PBE gives In2Al8P5Sb5 (Cm) a volume of 26.2 A^3/atom.

LDA gives AgCu2Sn (P-6m2, hexagonal) (+1.6% biaxial strain in the (0001) plane) a mean density of states in a window of roughly ±0.2 eV centred on E_F of 0.414 states/eV per atom, a mean carrier speed at the Fermi energy of 9.270 10⁵ m/s, a strain energy of 4.543 meV/atom and an average in-plane stress (tensile positive) of 2.367 GPa.

BLYP predicts that half-Heusler NbFeBi has a lowest optical phonon frequency at Γ (imaginary shown as negative) of 156.9 cm^-1.

PBEsol predicts that WNb2 (P-3m1) (-0.5% biaxial strain in the (0001) plane) has a volume of 16.7 A^3/atom.

MACE-MPA-0 (machine-learned potential) gives CaCNP (R3m) a heat of formation of -0.46 eV/atom.

PBE+D3(BJ) predicts that cubic perovskite CsPbF3 (-0.5% uniaxial strain along [111]) has a strain energy of 0.057 meV/atom and an axial stress under uniaxial loading (tensile positive) of -0.153 GPa.

LDA predicts that PtGe (P-3m1, trigonal) (on the lattice of SnGe) has a mean density of states in a window of roughly ±0.2 eV centred on E_F of 0.506 states/eV per atom.

r2SCAN predicts that Hf7CN6 (R-3m, rhombohedral) (+2% biaxial strain in the (0001) plane) has a strain perpendicular to the (0001) plane of -1.508 %.

PET-MAD-S 1.6 (machine-learned potential) predicts that Sc2AlGaSb4 (P4/mmm) (remark: without LO-TO splitting) has a top zone-centre optical mode of 220 cm^-1.

PBE predicts that Li2Pt4BiAsO8 (P4mm) has a hole eff. mass (directional harmonic avg.) of 0.573 m_e.

GW (G0W0 from PBE) gives InGa3N4 (P3m1) a calculated direct band gap of 1.488 eV. Measurements on In0.25Ga0.75N (alloy, wurtzite, P63mc) find a band gap of 2.71 eV (film, spectroscopic ellipsometry).

LDA predicts that ordered WS1.5Se0.5 (P-3m1, trigonal) (remark: doubtful: it includes the strain energy of another functional's geometry) has a relative energy vs. P3m1 ordering of 1.106 meV/atom.

LDA predicts that WVS4 (P-6m2, hexagonal) has a magnetic moment per atom of 0.00 μ_B/atom.

MACE-MPA-0 (machine-learned potential) gives MnPd2 (Pnma) (-2% biaxial strain in the (001) plane) a volume of 15.0 A^3/atom.

PBE predicts that SrIn2 (P63/mmc) (-1% uniaxial strain along [1-100]) has a mean density of states in a window of roughly ±0.2 eV centred on E_F of 0.170 states/eV per atom, a strain energy of 0.592 meV/atom and an axial stress under uniaxial loading (tensile positive) of -0.603 GPa.

PBEsol gives Ni2MnGa (I4/mmm, tetragonal) (-3% uniaxial strain along [100]) a volume of 11.5 A^3/atom.